Simulation summary

Formula; Space group; Functional; Atomic volume [Å³ per atom]; lab value
C₈H₁₃I₂NO; No. 4; r²SCAN+rVV10; 11.6; -
NbMn3; R-3m; r2SCAN meta-GGA; 14.5; -
Co₅IrAl₆ intermetallic; No. 65; r2SCAN meta-GGA; 11.8; -
Pd₉AuGa₂ intermetallic; No. 123; r2SCAN meta-GGA; 14.9; -
SrScRh6B4; Pmmm; r2SCAN meta-GGA; 13.0; -
YFe2Br8; Cm; r²SCAN+U+rVV10; 31.8; -
V₆RhAs (vanadium rhodium arsenide); No. 200; r2SCAN meta-GGA; 13.3; -
Cs2TiCl2F4; C2/m; r²SCAN+rVV10; 22.7; -
Ba2ZnBiAs; P21/m; r²SCAN+rVV10; 35.5; -
Cs2AgRuCl6; P-3m1; r²SCAN+rVV10; 27.4; -
ZnGaAl₄ intermetallic; No. 11; r2SCAN meta-GGA; 15.9; -
ordered Mg₁.₅Hg₁.₅Pd; No. 189; r2SCAN meta-GGA; 18.7; -
Rb4NaCu3F12; I4/mmm; r2SCAN meta-GGA; 14.1; -
CeAgAs₂ (cerium silver arsenide); No. 129; r2SCAN meta-GGA; 21.7; volume = 21.88 Å³/atom (diffraction)
CsAuP (cesium gold phosphide); No. 64; r²SCAN+rVV10; 30.1; -
CaAlGe (calcium aluminum germanide); No. 194; r2SCAN meta-GGA; 22.5; -